Computed values

When K2MgBr3F (Immm) is calculated with HSE, the calculated direct gap Eg^dir is 5.34 eV and the calculated fundamental gap including spin–orbit effects is 5.30 eV.
When C10H15NO3 (P21) is calculated with HSE, the calculated direct gap Eg^dir is 6.17 eV and the calculated fundamental gap including spin–orbit effects is 6.17 eV.
We ran HSE on Al2Sn2Se5 (C2/m) and found that its calculated direct gap Eg^dir is 1.05 eV, its calculated fundamental gap including spin–orbit effects is 0.84 eV and its calculated minimum direct band gap with spin-orbit coupling is 1.04 eV.
When C10H12N2OS2 (P-1) is calculated with r2SCAN+rVV10, the calculated direct gap Eg^dir is 2.57 eV.
We ran r²SCAN on EuAl2As2O7 (R32) and found that its calculated direct gap Eg^dir is 0.86 eV.
We ran r²SCAN on Cd(SO2)2(AsF6)2 (Fdd2) and found that its calculated direct gap Eg^dir is 3.73 eV.
When C10H6Cl6CuN2 (C2/c) is calculated with HSE, the calculated direct gap Eg^dir is 3.23 eV.
When Cs2TlGdF6 (Fm-3m) is calculated with HSE, the calculated direct gap Eg^dir is 6.10 eV and the calculated fundamental gap including spin–orbit effects is 5.76 eV.
We ran HSE on Cu2GeO3 (Imm2) and found that its calculated direct gap Eg^dir is 1.44 eV, its calculated fundamental gap including spin–orbit effects is 1.30 eV and its calculated minimum direct band gap with spin-orbit coupling is 1.42 eV.
We ran HSE on Ca2InGaO5 (Cmc21) and found that its calculated direct gap Eg^dir is 4.16 eV and its calculated fundamental gap including spin–orbit effects is 4.07 eV.
We ran HSE on Eu2MgTcO6 (C2/m) and found that its calculated direct gap Eg^dir is 0.53 eV.
We ran HSE on Rb2Y2PaSe6 (C2/m) and found that its calculated direct gap Eg^dir is 2.13 eV.
When CsRbAs2S4 (C2) is calculated with HSE, the calculated direct gap Eg^dir is 2.77 eV and the calculated fundamental gap including spin–orbit effects is 2.72 eV.
We ran r²SCAN on Ca2LuRuO6 (C2/m) and found that its calculated direct gap Eg^dir is 1.24 eV.
We ran GW (G0W0 from r2SCAN) on orthorhombic barium difluoride (Pnma) and found that its calculated direct gap Eg^dir is 10.93 eV, its VBM quasiparticle weight Z is 0.79, its Z factor at the conduction band edge is 0.88, its calculated fundamental gap including spin–orbit effects is 10.90 eV and its calculated minimum direct band gap with spin-orbit coupling is 10.90 eV. As measured, BaF2 (Fm-3m) has a smallest direct gap of 11.0 eV (far-UV reflectance) and a band gap of 10.6 eV (probably a direct gap, at 298 K, by two-photon absorption).
When KLaMgBr6 (P-31c) is calculated with HSE, the calculated direct gap Eg^dir is 5.42 eV, the calculated fundamental gap including spin–orbit effects is 5.30 eV and the calculated minimum direct band gap with spin-orbit coupling is 5.30 eV.
When SnGe3Te4 (R3m) is calculated with HSE, the calculated direct gap Eg^dir is 0.22 eV, the calculated fundamental gap including spin–orbit effects is 0.18 eV and the calculated minimum direct band gap with spin-orbit coupling is 0.18 eV.
When Sr4BiTe2Br (I4/mmm) is calculated with HSE, the calculated direct gap Eg^dir is 1.59 eV, the calculated fundamental gap including spin–orbit effects is 1.12 eV and the calculated minimum direct band gap with spin-orbit coupling is 1.14 eV.
We ran HSE on CsBrF4 (C2/c) and found that its calculated direct gap Eg^dir is 5.42 eV and its calculated fundamental gap including spin–orbit effects is 5.34 eV.
When BaV2F6 (P-31m) is calculated with HSE, the calculated direct gap Eg^dir is 3.47 eV.
When Fr2Sb3 (Fmmm) is calculated with HSE, the calculated direct gap Eg^dir is 0.70 eV, the calculated fundamental gap including spin–orbit effects is 0.61 eV and the calculated minimum direct band gap with spin-orbit coupling is 0.63 eV.
We ran HSE on aluminium nitride (AlN) (R3m) and found that its calculated direct gap Eg^dir is 5.56 eV and its calculated fundamental gap including spin–orbit effects is 5.10 eV. Experiment gives AlN (F-43m) a smallest direct gap of 5.93 eV (film, spectroscopic ellipsometry). Experiment gives AlN (hexagonal) a band gap of 6.2 eV (300 K, direct).
We ran HSE on ordered BeSe0.5S0.5 (P-4m2) and found that its calculated direct gap Eg^dir is 3.63 eV, its calculated fundamental gap including spin–orbit effects is 3.29 eV and its calculated minimum direct band gap with spin-orbit coupling is 3.51 eV.
When CdMnCl4 (R-3m) is calculated with HSE, the calculated direct gap Eg^dir is 4.48 eV.